| formula | space group | system | lab value | functional | remark | ΔH_f [eV atom⁻¹] |
|---|---|---|---|---|---|---|
| Er2 Ge5 Mn3 | Ibam | - | - | GGA-PBE | - | -0.42 |
| As1 P1 Sn1 Zn1 | Pmm2 | - | - | GGA-PBEsol | - | -0.11 |
| ilmenite-type LiNbO3 | - | - | LiNbO3 (R3c): formation enthalpy = -1338 kJ/mol | SevenNet-l3i5 (machine-learned potential) | - | -2.46 |
| ZnSnN2 | P-6m2 | - | - | PBE+D3(BJ) | - | 0.73 |
| Ta2NbCrV2C4 | Pm | - | - | AM05 | - | -0.49 |
| Ge1 Si3 Ti3 Zr1 | Pm | - | - | PET-OMat-S (machine-learned potential) | - | -0.74 |
| Ge1 O6 Ti2 | C222 | - | - | SevenNet-0 (machine-learned potential) | - | -2.59 |
| Mn1 Ni6 Pt1 | Fm-3m | - | - | GGA-PBEsol | - | -0.07 |
| N2 Na5 Ni1 S1 | P4/mmm | - | - | LDA | doubtful: it includes the strain energy of another functional's geometry | -0.34 |
| Li2 Nb1 Se6 Ta1 | P4/m | - | - | PET-OMat-S (machine-learned potential) | - | -0.63 |
| Bi1 Sb3 Te6 | - | nanosheet | - | BLYP | doubtful: it includes the strain energy of another functional's geometry | -0.06 |
| Bi1 S1 Se1 | C2/m | - | - | PET-OMat-S+D3(BJ) (machine-learned potential) | - | -0.36 |
| Li4 O4 V1 | I-4 | - | - | GGA-PBE | doubtful: it includes the strain energy of another functional's geometry | -2.10 |
| CO2 | P3221 | - | - | MS2 | doubtful: it includes the strain energy of another functional's geometry | -0.73 |
| Pb1 S1 Se1 Zn1 | Pmm2 | - | - | LDA | - | -0.44 |
| Pt1 Si1 | Fm-3m | - | Pt1 Si1 (Pnma): formation enthalpy = -120 kJ/mol (298.15 K) | MS2 | doubtful: it includes the strain energy of another functional's geometry | -0.13 |